Calculated properties

Formula  Symmetry  System  Theory  Remark  Result  measured
AgAlRu3W3  Pmm2  -  r2SCAN  -  enthalpy of formation 0.28 eV per atom  -
Cu5Nb4V  P4/mmm  -  r2SCAN  -  density of states within about 0.2 eV of the Fermi energy 0.862 states/eV per atom  -
AuHf5Pt4  P4/mmm  -  LDA  doubtful: it includes the strain energy of another functional's geometry  enthalpy of formation -0.84 eV per atom  -
CoNi5  P-62m  -  PBEsol  -  enthalpy of formation 0.01 eV per atom  -
Co2S  Cmcm  -  r2SCAN+rVV10  -  density of states within about 0.2 eV of the Fermi energy 0.924 states/eV per atom  -
NiSe2 (nickel diselenide)  P63/mmc  -  PET-OMat-S (machine-learned potential)  doubtful: it includes the strain energy of another functional's geometry  enthalpy of formation -0.11 eV per atom  NiSe2 (Pa-3): formation enthalpy = -108.9 kJ/mol (298 K, quoted from Gmelin's Handbook of Inorganic Chemistry)
Au2MgSeSiTe3  P1  -  vdW-DF-cx  -  electron effective mass m* 0.69 mₑ  -
CrSbO4  Cmmm  -  HSE12s  -  calculated bandgap energy 3.28 eV  -
Ca2CrO6Sb  C2/m  -  r2SCAN  doubtful  directionally averaged hole effective mass (harmonic mean) 2.307 mₑ  -
NbCu2CoAl2  Pmma  -  r2SCAN+rVV10  -  calculated bandgap energy 0.00 eV  -
RuSn8  P-62m  -  HSE06  -  density of states within about 0.2 eV of the Fermi energy 0.463 states/eV per atom  -
In5GaP4Sb2  Pmm2  -  HSE06  -  calculated direct gap Eg,dir 0.566 eV  -
IrF3 (iridium(III) fluoride)  R-3c  -  mBJ  -  directionally averaged hole effective mass (harmonic mean) 2.755 mₑ  -
SrO (strontium monoxide)  Pm-3m  -  PBEsol  -  electron effective mass m* 0.50 mₑ  SrO (Fm-3m): electron mass = 0.77 m_e (polaron, Hall mobility)
Ga3SbSe4Te2  Cm  +0.8% strain applied along the [100] axis  LDA  -  calculated bandgap energy 0.57 eV  -
AsFe3  Pm-3m  -  revTPSS  -  density of states within about 0.2 eV of the Fermi energy 0.715 states/eV per atom; average Fermi velocity 3.733 10⁵ m/s; DOS spin polarization near EF -24.22 %; highest spin moment of any atom 2.567 μB  -